{"compound": "AlN₂Sc", "space_group": "Pna2₁", "method": "DFT (r2SCAN)", "incompressibility [GPa]": 166}
{"compound": "GeHfO₈Ti₂", "space_group": "C2", "method": "DFT (r2SCAN)", "incompressibility [GPa]": 183}
{"compound": "BeMnO₂", "space_group": "I-42d", "method": "r2SCAN+U", "incompressibility [GPa]": 164}
{"compound": "Al₂BiTe₄", "space_group": "P4/nnc", "method": "DFT (r2SCAN)", "incompressibility [GPa]": 18}
{"compound": "Sr6NiIn2", "space_group": "P-62m", "method": "DFT (r2SCAN)", "incompressibility [GPa]": 23}
{"compound": "Ge₄O₃Se₅", "space_group": "P2", "method": "DFT (r2SCAN)", "incompressibility [GPa]": 25}
{"compound": "Ir₂W", "space_group": "Cmcm", "method": "DFT (r2SCAN)", "incompressibility [GPa]": 370}
{"compound": "CuK₃O", "space_group": "Pm-3m", "method": "DFT (r2SCAN)", "incompressibility [GPa]": 20}
{"compound": "As₂Se₆Zn₃", "space_group": "I-43m", "method": "DFT (r2SCAN)", "incompressibility [GPa]": 30}
{"compound": "AuGaTe₂", "space_group": "I-42d", "method": "r2SCAN+rVV10", "incompressibility [GPa]": 57}
{"compound": "CuO₄Pd₃", "space_group": "Cmmm", "method": "r2SCAN+U", "incompressibility [GPa]": 176}
{"compound": "Bi₄Nd₄O₆Sr₂TeY₂", "space_group": "I4/mmm", "method": "DFT (r2SCAN)", "incompressibility [GPa]": 61}
{"compound": "AlGaO₃", "space_group": "I-4m2", "method": "DFT (r2SCAN)", "incompressibility [GPa]": 211}
{"compound": "monoclinic nickel tungsten oxide", "method": "r2SCAN+U", "incompressibility [GPa]": 175, "lab value": "bulk modulus 137 GPa (monoclinic wolframite, powder, high-pressure synchrotron XRD)"}
{"compound": "orthorhombic ferrous disulfide", "method": "DFT (r2SCAN)", "incompressibility [GPa]": 155, "lab value": "bulk modulus 146.5 GPa (marcasite, 298 K, DAC XRD compression)"}
{"compound": "As₂GaInSZn", "space_group": "Cm", "method": "DFT (r2SCAN)", "incompressibility [GPa]": 66}